formula	symmetry	system	experiment	theory	remark	volume [Å³/atom]
Au2CoSnS4	I-42m	-	-	r2SCAN meta-GGA	-	21.5
Ta2TiCo9	P-3m1	+1.5% biaxial strain in the (0001) plane	-	HSE06 hybrid DFT	-	11.6
VWIrNi	Pmmm	-	-	PET-OMat-S (machine-learned potential)	-	13.6
W5Mo4	I4/mmm	at 5 GPa	-	DFT (PBEsol)	-	15.3
ordered Ga₀.₂Al₀.₈N	Imm2	-	-	N12	-	10.3
HfTi₂SiC₄	P3m1	-	-	SevenNet-0 (machine-learned potential)	doubtful: it relaxed to a cell whose proportions differ from the given one's by over 8%	12.8
Sn2Ge3Se2S3	Cm	-	-	DFT (PBEsol)	-	22.4
CoMo	Pm3̄m	-	-	DFT (PBEsol)	not the ground state	13.0
TiSiO₄	F4̄3m	-1.5% biaxial strain in the (001) plane	-	DFT (PBEsol)	-	20.4
LaScTa₂O₈	C2	-2% biaxial strain in the (100) plane	-	PET-MAD-S 1.6+D3(BJ) (machine-learned potential)	-	12.0
Ti₃Sn	Pm3̄m	-	-	DFT (PBEsol)	-	17.4
Mg₂CdSe₂Te	Cmc2₁	-3% uniaxial strain along [100]	-	DFT (PBEsol)	-	28.5
TlGeP	P3m1	-	-	DFT-LDA	-	24.9
In₂GaAlSbP₃	Pm	-	-	PET-OMAD-S (machine-learned potential)	-	24.6
CsScS₂	P6₃/mmc	at 3 GPa	-	PET-MAD-S 1.6 (machine-learned potential)	-	24.5
HfTaIn4	P4/mmm	-	-	HSE03	-	22.4
MgGe₄O₉	C2	-	-	r2SCAN+rVV10	-	11.4
V₂Ir₃Al	P4/mmm	-	-	r2SCAN meta-GGA	-	13.6
ordered Cd₀.₈Zn₀.₂Te	Imm2	-	-	r2SCAN meta-GGA	-	33.8
BaPdInSi₂	I4mm	-	-	SG4	-	21.6
NaCdP	P6₃/mmc	-	-	PET-OMat-S (machine-learned potential)	-	23.9
PbTa₂O₆	P4/mmm	-	-	MACE-MPA-0 (machine-learned potential)	-	14.3
YB₂	Cmcm	-	YB2 (P6/mmm): volume = 12.12 Å³/atom (diffraction)	r2SCAN meta-GGA	-	14.0
TiIr	P4/mmm	-	volume = 14.74 Å³/atom (diffraction)	HSE06 hybrid DFT	-	14.7